Simulation summary

## SiO2 (silica) in I41/amd
DFT (LDA) results
volume: 8 Å³/atom
observed: SiO2 (P3221): volume = 12.58 Å³/atom (298 K, diffraction)

## PdPt3Si4 in Pmc21, -0.5% uniaxial strain along [100]
DFT-PBEsol results
volume: 15 Å³/atom

## Ru3LaSi2 in P6/mmm
DFT-PBE results
volume: 17 Å³/atom
observed: Ru3LaSi2 (P63/m): volume = 16.55 Å³/atom (diffraction)

## MgCaF4 in Pmn21
PBE+D3 results
volume: 12 Å³/atom

## CoCrTe4 in P21/c
DFT-PBEsol results
remark: doubtful
volume: 21 Å³/atom

## cubic cobalt(II,III) oxide
DFT-PBE results
volume: 9 Å³/atom
observed: volume = 9.43 Å³/atom (301 K, diffraction)

## half-Heusler TiPtGe in F-43m
DFT-PBEsol results
volume: 17 Å³/atom

## ordered Sn0.5Ge0.5O2 in P-421m
DFT-PBE results
volume: 11 Å³/atom

## ZrMoS5 in Pm
GFN1-xTB (tight binding) results
volume: 25 Å³/atom

## O3-type sodium chromium disulfide in R-3m, -2% biaxial strain in the (0001) plane
DFT-PBEsol results
volume: 17 Å³/atom
observed: unstrained NaCrS2 (R-3m): volume = 17.67 Å³/atom (4 K, diffraction)

## AuCoNdSi3 in P-6m2
DFT-PBE results
remark: not the ground state
volume: 17 Å³/atom

## InAl5N4As2 in Cm, +1.2% uniaxial strain along [001]
DFT-PBEsol results
volume: 15 Å³/atom

## ordered Cd0.5Hg0.5Se in P3m1
MACE-MPA-0+D3(BJ) (machine-learned potential) results
volume: 29 Å³/atom

## Ni9Pt2Co in P4/mmm
DFT-PBEsol results
volume: 11 Å³/atom

## Ni3SO6 in R3, +0.75% biaxial strain in the (0001) plane
DFT-PBE results
remark: not the ground state
volume: 10 Å³/atom

## Al2GaBAs4 in Cm, +0.8% uniaxial strain along [100]
SevenNet-l3i5+D3(BJ) (machine-learned potential) results
volume: 20 Å³/atom

## TaNbSiGe in Pmmm
DFT-PBE results
volume: 16 Å³/atom

## GaScBN3 in Cm
DFT-PBEsol results
volume: 10 Å³/atom

## B8 beryllium telluride
GFN1-xTB (tight binding) results
volume: 18 Å³/atom

## ordered GeS0.2Te0.8 in I4/mmm, at 2 GPa
DFT-PBE results
volume: 25 Å³/atom

## Co3Ta3Ge2Si in P-6
DFT-PBEsol results
volume: 14 Å³/atom

## Ga2AsBr in R3m
rev-vdW-DF2 results
volume: 28 Å³/atom

## CuKH2O2 in C2
DFT-PBEsol results
volume: 14 Å³/atom

## AlMnF5 in Immm
DFT (LDA) results
volume: 12 Å³/atom
observed: AlMnF5 (Cmcm): volume = 12.03 Å³/atom (diffraction)

## Pt3Mo2 in P-3m1
DFT-PBEsol results
volume: 15 Å³/atom

## Na3In in I4/mmm, at 6 GPa
DFT-PBEsol results
volume: 23 Å³/atom

## AgAlO2 in P63/mmc
PBE+D3 results
volume: 11 Å³/atom
observed: volume = 11.09 Å³/atom (diffraction)

## LuAg2RuO4 in C2/m
DFT-PBE results
volume: 14 Å³/atom

## TiSi2O6 in C2, at 5 GPa
DFT-PBE results
volume: 13 Å³/atom

## FeBN2 in P-6m2
DFT (LDA) results
volume: 10 Å³/atom

## rhombohedral BaTiO3 in R3m, -1.5% biaxial strain in the (0001) plane
MACE-MPA-0 (machine-learned potential) results
volume: 13 Å³/atom
observed: unstrained BaTiO3 (R3m): volume = 12.83 Å³/atom (diffraction)

## RuZrSr2O6 in I4/m, +2.4% uniaxial strain along [100]
DFT-PBEsol results
volume: 13 Å³/atom